Simulation summary

GGA-PBEsol gives orthorhombic Hf<sub>2</sub>Mo<sub>2</sub>C<sub>3</sub>N in No. 47 a volume of 11.1 Å³ per atom.
N12 gives tetragonal ZrTiAu<sub>8</sub> in No. 83 a volume of 17.3 Å³ per atom.
rMS-RPBEl gives orthorhombic Pd<sub>5</sub>Ag<sub>3</sub> in No. 65 (+1.6% uniaxial strain along [010]) a volume of 15.7 Å³ per atom.
HSE06+D3(BJ) gives monoclinic In<sub>2</sub>Ga<sub>2</sub>Se<sub>3</sub>Te in No. 8 (+2% biaxial strain in the (100) plane) a volume of 27.8 Å³ per atom.
HSEsol+SOC predicts that BaAsF in Cmcm (-2% biaxial strain in the (001) plane) has a volume of 22.6 Å³ per atom.
DFT-LDA predicts that KTaF6 in Fm-3m has a volume of 21.8 Å³ per atom.
DFT-LDA gives tetragonal PbTiO3 in P4mm (remark: doubtful: it relaxed to a cell whose proportions differ from the given one's by over 8%) a volume of 11.9 Å³ per atom. When PbTiO3 (P4mm) is measured, the volume is 12.62 Å³/atom (298 K, diffraction).
HISS gives tetragonal HfPtAg in No. 107 a volume of 17.7 Å³ per atom.
PET-MAD-S 1.6 (machine-learned potential) predicts that rhombohedral Al<sub>5</sub>P<sub>3</sub>BiSb in No. 160 has a volume of 24.2 Å³ per atom.
r²SCAN gives orthorhombic GaAl<sub>2</sub>PSb<sub>2</sub> in No. 44 a volume of 26.0 Å³ per atom.
DFT-LDA gives monoclinic Rb<sub>2</sub>KTlI<sub>4</sub> in No. 10 a volume of 41.9 Å³ per atom.
r²SCAN gives tetragonal rutile stannic oxide (+2% biaxial strain in the (100) plane) a volume of 12.3 Å³ per atom. When unstrained SnO2 (P42/mnm) is measured, the volume is 11.91 Å³/atom (diffraction).
GGA-PBEsol predicts that monoclinic TaMo<sub>5</sub> in No. 10 (+1% uniaxial strain along [100]) (remark: doubtful: it relaxed to a cell whose proportions differ from the given one's by over 8%) has a volume of 15.7 Å³ per atom.
EAM (force field) gives tetragonal Ta<sub>4</sub>Au in No. 87 (-1% biaxial strain in the (110) plane) a volume of 18.2 Å³ per atom.
GGA-PBEsol gives trigonal ScAgSe<sub>2</sub> in No. 164 a volume of 20.8 Å³ per atom.
SevenNet-0 (machine-learned potential) gives MnFeO3 in R3 a volume of 10.7 Å³ per atom.